{"formula": "ordered YIn0.5Ga0.5O3", "sg": "P-6m2", "xc": "SevenNet-0 (machine-learned potential)", "G_H [GPa]": 56.23, "Young's modulus E in the Hill approximation [GPa]": 149.9, "elastic modulus C11 [GPa]": 217.8, "elastic modulus C12 [GPa]": 119.9, "elastic modulus C13 [GPa]": 118.8, "elastic modulus C33 [GPa]": 201.0}
{"formula": "Fe2 In1 Rh3", "sg": "P-3m1", "xc": "PET-OMat-S (machine-learned potential)", "G_H [GPa]": 62.18, "Young's modulus E in the Hill approximation [GPa]": 165.9, "elastic modulus C11 [GPa]": 275.3, "elastic modulus C12 [GPa]": 130.8, "elastic modulus C13 [GPa]": 107.5, "elastic modulus C33 [GPa]": 258.9}
{"formula": "cubic ZrO2", "sg": "Fm-3m", "measured": "Young's modulus 200 GPa (cubic, ceramic, 293 K), C11 410 GPa (cubic, single crystal), C12 110 GPa (cubic, single crystal, Y2O3-stabilised, 4-20 wt% Y2O3), C44 60 GPa (cubic, single crystal); ZrO2 (monoclinic, P21/c): shear modulus 96.3 GPa (polycrystal, 298 K)", "xc": "PBE", "G_H [GPa]": 102.8, "Young's modulus E in the Hill approximation [GPa]": 269.4, "elastic modulus C11 [GPa]": 519.9, "elastic modulus C12 [GPa]": 93.88, "elastic modulus C44 [GPa]": 60.17}
{"formula": "RbLaSi2O6", "sg": "P4/mmm", "xc": "MACE-MPA-0 (machine-learned potential)", "G_H [GPa]": 121.1, "Young's modulus E in the Hill approximation [GPa]": 301.9, "elastic modulus C11 [GPa]": 277.1, "elastic modulus C12 [GPa]": 155.7, "elastic modulus C13 [GPa]": 160.5, "elastic modulus C33 [GPa]": 277.6}
{"formula": "Co1 F4 Mg1", "sg": "Cmmm", "xc": "PET-OMat-S (machine-learned potential)", "G_H [GPa]": 34.85, "Young's modulus E in the Hill approximation [GPa]": 93.24}
{"formula": "β-silicon carbide", "measured": "shear modulus 191 GPa (β), Young's modulus 450 GPa (polycrystal, CVD, average of commercial grades), Poisson's ratio 0.192 (β, ZnS type), microindentation hardness 25.5 GPa (β), longitudinal speed of sound 11.2 km/s (cubic)", "xc": "SevenNet-0 (machine-learned potential)", "G_H [GPa]": 119.2, "Young's modulus E in the Hill approximation [GPa]": 299.6, "total-energy difference E − E_P3m1 [meV per atom]": -2.94, "ν_VRH": 0.257, "empirical-model Hv [GPa]": 17.99, "longitudinal wave velocity of the polycrystalline aggregate [km s⁻¹]": 10.72}
{"formula": "wurtzite InP", "sg": "P63mc", "measured": "InP (F-43m): shear modulus 34.3 GPa (isotropic average of measured elastic constants), Young's modulus 86 GPa, Poisson's ratio 0.36; InP (sphalerite, F-43m): Knoop hardness 535 kgf/mm² (H15 load)", "xc": "optB88-vdW", "G_H [GPa]": 29.90, "Young's modulus E in the Hill approximation [GPa]": 76.95, "E − E_ZB [meV per atom]": 8.18, "ν_VRH": 0.287, "empirical-model Hv [GPa]": 4.515}
{"formula": "Pt1 Se1", "sg": "Fm-3m", "xc": "PET-OMAD-S (machine-learned potential)", "G_H [GPa]": 29.10, "Young's modulus E in the Hill approximation [GPa]": 81.75, "elastic modulus C11 [GPa]": 276.0, "elastic modulus C12 [GPa]": 76.91, "elastic modulus C44 [GPa]": 8.44, "ν_VRH": 0.405}
{"formula": "Cd7 S5 Se2", "sg": "R3m", "xc": "PET-MAD-S 1.6+D3(BJ) (machine-learned potential)", "G_H [GPa]": 14.43, "Young's modulus E in the Hill approximation [GPa]": 40.01, "elastic modulus C11 [GPa]": 84.29, "elastic modulus C12 [GPa]": 49.36, "elastic modulus C13 [GPa]": 43.51, "elastic modulus C33 [GPa]": 88.58}
{"formula": "ordered YPtAs0.5Sb0.5", "sg": "R3m", "xc": "MACE-MPA-0 (machine-learned potential)", "G_H [GPa]": 32.70, "Young's modulus E in the Hill approximation [GPa]": 88.86, "elastic modulus C11 [GPa]": 154.6, "elastic modulus C12 [GPa]": 83.32, "elastic modulus C13 [GPa]": 75.93, "elastic modulus C33 [GPa]": 163.4}
{"formula": "lead scandium tantalate", "sg": "Amm2", "xc": "MACE-MPA-0 (machine-learned potential)", "G_H [GPa]": 52.03, "Young's modulus E in the Hill approximation [GPa]": 133.7}
{"formula": "Mg2 S3 Se3 Zn4", "sg": "P3m1", "xc": "PET-MAD-S 1.6 (machine-learned potential)", "G_H [GPa]": 25.67, "Young's modulus E in the Hill approximation [GPa]": 67.52, "elastic modulus C11 [GPa]": 98.20, "elastic modulus C12 [GPa]": 44.82, "elastic modulus C13 [GPa]": 36.03, "elastic modulus C33 [GPa]": 118.2}
{"formula": "antifluorite Rb2O", "sg": "Fm-3m", "xc": "PBE", "G_H [GPa]": 7.68, "Young's modulus E in the Hill approximation [GPa]": 20.71, "elastic modulus C11 [GPa]": 55.32, "elastic modulus C12 [GPa]": 6.46, "elastic modulus C44 [GPa]": 2.59}
{"formula": "Ba2 O6 Sb1 Ta1", "sg": "P4/mmm", "xc": "PET-OMat-S (machine-learned potential)", "G_H [GPa]": 61.09, "Young's modulus E in the Hill approximation [GPa]": 156.5, "elastic modulus C11 [GPa]": 253.4, "elastic modulus C12 [GPa]": 71.95, "elastic modulus C13 [GPa]": 65.93, "elastic modulus C33 [GPa]": 173.2}
{"formula": "ordered In0.5Al0.5P0.5Sb0.5", "sg": "Pmm2", "xc": "PET-OMAD-S (machine-learned potential)", "G_H [GPa]": 25.68, "Young's modulus E in the Hill approximation [GPa]": 67.10, "ν_VRH": 0.307, "empirical-model Hv [GPa]": 3.877, "longitudinal wave velocity of the polycrystalline aggregate [km s⁻¹]": 4.500, "transverse sound velocity v_t of the polycrystalline aggregate [km s⁻¹]": 2.377}
{"formula": "In1 Sc1 Se3", "sg": "P63/mmc", "xc": "LDA", "G_H [GPa]": 15.30, "Young's modulus E in the Hill approximation [GPa]": 42.62, "elastic modulus C11 [GPa]": 89.34, "elastic modulus C12 [GPa]": 79.59, "elastic modulus C13 [GPa]": 32.24, "elastic modulus C33 [GPa]": 127.5}
{"formula": "Co1 Rh1", "sg": "P-6m2", "xc": "MACE-MPA-0 (machine-learned potential)", "G_H [GPa]": 114.2, "Young's modulus E in the Hill approximation [GPa]": 294.8, "maximum phonon frequency at Γ (simulation cell) [cm^-1]": 253.7, "E − E(P63/mmc ordering) [meV per atom]": -0.093}
{"formula": "griceite (lithium fluoride)", "measured": "shear modulus 48.8 GPa, Young's modulus 116 GPa (cubic, polycrystal, 293 K), C11 112 GPa (rocksalt), C12 46 GPa (cubic, single crystal, 298 K), C44 63.6 GPa (single crystal, 298 K, adiabatic), Poisson's ratio 0.214", "xc": "PET-OMAD-S (machine-learned potential)", "G_H [GPa]": 56.23, "Young's modulus E in the Hill approximation [GPa]": 138.4, "elastic modulus C11 [GPa]": 143.2, "elastic modulus C12 [GPa]": 56.66, "elastic modulus C44 [GPa]": 67.00, "ν_VRH": 0.230}
{"formula": "Mo6 Pb1 Sn1", "sg": "Pm-3", "xc": "PET-OMAD-S (machine-learned potential)", "G_H [GPa]": 105.2, "Young's modulus E in the Hill approximation [GPa]": 272.3, "elastic modulus C11 [GPa]": 417.8, "elastic modulus C12 [GPa]": 121.7, "elastic modulus C44 [GPa]": 83.45}
{"formula": "As2 Ga3 Sb1", "sg": "Imm2", "xc": "PET-MAD-S 1.6 (machine-learned potential)", "G_H [GPa]": 36.80, "Young's modulus E in the Hill approximation [GPa]": 91.10}
{"formula": "As1 Ca2 Cl1", "sg": "P3m1", "xc": "PBEsol", "G_H [GPa]": 10.50, "Young's modulus E in the Hill approximation [GPa]": 28.71, "elastic modulus C11 [GPa]": 61.81, "elastic modulus C12 [GPa]": 21.42, "elastic modulus C13 [GPa]": 23.18}
{"formula": "InN", "sg": "F-43m", "xc": "PBE", "G_H [GPa]": 51.18, "Young's modulus E in the Hill approximation [GPa]": 134.6, "elastic modulus C11 [GPa]": 158.1, "elastic modulus C12 [GPa]": 102.2, "elastic modulus C44 [GPa]": 76.64, "ν_VRH": 0.314}
{"formula": "ordered Cd0.5Zn0.5In2O4", "sg": "F-43m", "xc": "SevenNet-0 (machine-learned potential)", "G_H [GPa]": 42.44, "Young's modulus E in the Hill approximation [GPa]": 114.9, "elastic modulus C11 [GPa]": 171.1, "elastic modulus C12 [GPa]": 110.2, "elastic modulus C44 [GPa]": 53.01, "ν_VRH": 0.353}
{"formula": "zinc-blende gallium nitride", "case": "at p = 10 GPa", "measured": "GaN (F-43m): Young's modulus 293 GPa (film, Berkovich nanoindentation); GaN (hexagonal, P63mc) at ambient pressure: shear modulus 121 GPa (Voigt average of measured single-crystal stiffnesses)", "xc": "GFN1-xTB (tight binding)", "G_H [GPa]": 56.86, "Young's modulus E in the Hill approximation [GPa]": 150.5, "H − H(P63/mmc) [meV per atom]": -200.3}
{"formula": "PbTiO2Se", "sg": "P4/mmm", "case": "on the lattice of PbTiO2S", "xc": "PBE", "remark": "doubtful", "G_H [GPa]": 62.35, "Young's modulus E in the Hill approximation [GPa]": 163.1, "elastic modulus C11 [GPa]": 286.0, "elastic modulus C12 [GPa]": 168.9, "elastic modulus C13 [GPa]": 43.00, "elastic modulus C33 [GPa]": 233.3}
{"formula": "Hg1 O3 Zn2", "sg": "R3", "xc": "SevenNet-0+D3(BJ) (machine-learned potential)", "G_H [GPa]": 24.61, "Young's modulus E in the Hill approximation [GPa]": 68.66, "elastic modulus C11 [GPa]": 134.1, "elastic modulus C12 [GPa]": 89.38, "elastic modulus C13 [GPa]": 88.42, "elastic modulus C33 [GPa]": 191.0}
{"formula": "ordered In0.75Ga0.25Sb", "sg": "P-43m", "xc": "MACE-MPA-0+D3(BJ) (machine-learned potential)", "G_H [GPa]": 18.77, "Young's modulus E in the Hill approximation [GPa]": 49.73, "elastic modulus C11 [GPa]": 61.23, "elastic modulus C12 [GPa]": 40.26, "elastic modulus C44 [GPa]": 27.72, "ν_VRH": 0.325}
{"formula": "platinum diphosphide", "sg": "C2/c", "xc": "PET-OMat-S (machine-learned potential)", "G_H [GPa]": 66.40, "Young's modulus E in the Hill approximation [GPa]": 169.4, "ν_VRH": 0.276, "longitudinal wave velocity of the polycrystalline aggregate [km s⁻¹]": 5.082, "transverse sound velocity v_t of the polycrystalline aggregate [km s⁻¹]": 2.829, "Debye temperature derived from elastic moduli [K]": 363.7}
{"formula": "rock-salt zinc oxide", "measured": "ZnO (P63mc): shear modulus 45.6 GPa (polycrystal, 298 K), Young's modulus 127 GPa", "xc": "rigid-ion Morse (force field)", "G_H [GPa]": 114.2, "Young's modulus E in the Hill approximation [GPa]": 285.7, "elastic modulus C11 [GPa]": 326.5, "elastic modulus C12 [GPa]": 123.6, "elastic modulus C44 [GPa]": 123.6}
{"formula": "As3 Bi1 Ga1 In3", "sg": "Amm2", "xc": "r2SCAN+D4", "G_H [GPa]": 24.64, "Young's modulus E in the Hill approximation [GPa]": 63.93, "ν_VRH": 0.297, "longitudinal wave velocity of the polycrystalline aggregate [km s⁻¹]": 3.755, "transverse sound velocity v_t of the polycrystalline aggregate [km s⁻¹]": 2.018, "Debye temperature derived from elastic moduli [K]": 218.1}
{"formula": "B2 Co1 Mn1", "sg": "I-4m2", "xc": "SevenNet-l3i5 (machine-learned potential)", "G_H [GPa]": 83.48, "Young's modulus E in the Hill approximation [GPa]": 224.7, "elastic modulus C11 [GPa]": 351.4, "elastic modulus C12 [GPa]": 215.0, "elastic modulus C13 [GPa]": 183.2, "elastic modulus C33 [GPa]": 328.0}
{"formula": "cubic CsCdCl3", "sg": "Pm-3m", "xc": "PBEsol", "G_H [GPa]": 16.49, "Young's modulus E in the Hill approximation [GPa]": 42.97, "elastic modulus C11 [GPa]": 65.22, "elastic modulus C12 [GPa]": 21.79, "elastic modulus C44 [GPa]": 13.71}